Computed values

Crystal & Symmetry & System & Theory & Remark & Highest optical phonon frequency at Γ [cm⁻¹] & lab value \\
\hline
Al$_2$Rh & P4/mmm, no. 123 & - & r²SCAN & without LO-TO splitting & 362 & - \\
HfNb$_3$C$_2$N$_2$ & P-6m2, no. 187 & - & r²SCAN & without LO-TO splitting & 706 & - \\
SiTeO$_4$ & Cmmm, no. 65 & - & SevenNet-l3i5 (machine-learned potential) & without LO-TO splitting & 746 & - \\
PbTe & - & freestanding sheet & PET-MAD-S 1.6 (machine-learned potential) & without LO-TO splitting & 135 & - \\
NiSc & Pm-3m, no. 221 & biaxially strained by -3% in the (001) plane & LDA & without LO-TO splitting & 210 & - \\
ordered Ge$_{0.25}$Si$_{0.75}$C & P3m1, no. 156 & - & PBEsol & without LO-TO splitting & 897 & - \\
PbHgTe$_2$ & P3m1, no. 156 & - & PBEsol & without LO-TO splitting & 134 & - \\
CdZnW$_2$O$_8$ & P2, no. 3 & - & PBEsol & without LO-TO splitting & 876 & - \\
HfSnO$_4$ & Cmmm, no. 65 & - & PBEsol & without LO-TO splitting & 762 & - \\
GaNi2Al & Fm-3m & - & r²SCAN & without LO-TO splitting & 314 & - \\
YAlN$_2$ & P4/mmm, no. 123 & with the lattice vectors of ScAlN$_2$ & PET-MAD-S 1.6+D3(BJ) (machine-learned potential) & without LO-TO splitting & 830 & - \\
3R-MoTe$_2$ & - & - & r2SCAN+rVV10 & without LO-TO splitting & 289 & MoTe2 (P63/mmc): highest zone-centre phonon 290 cm⁻¹ (micro-Raman) \\
Si$_5$C$_3$ & P-43m, no. 215 & ε$_{biax}$ = +3% in the (001) plane, all other strains zero & PET-OMat-S (machine-learned potential) & without LO-TO splitting & 645 & - \\
InAlN2 & P3m1 & - & PBEsol & without LO-TO splitting & 707 & - \\
zinc-blende AlP & - & - & PET-OMat-S+D3(BJ) (machine-learned potential) & without LO-TO splitting & 443 & zone-centre TO phonon 54.6 meV (300 K) \\
MgZn$_5$Se$_3$Te$_3$ & P3m1, no. 156 & applied [11-20]–[0001] shear of +1.12% & PBEsol & without LO-TO splitting & 282 & - \\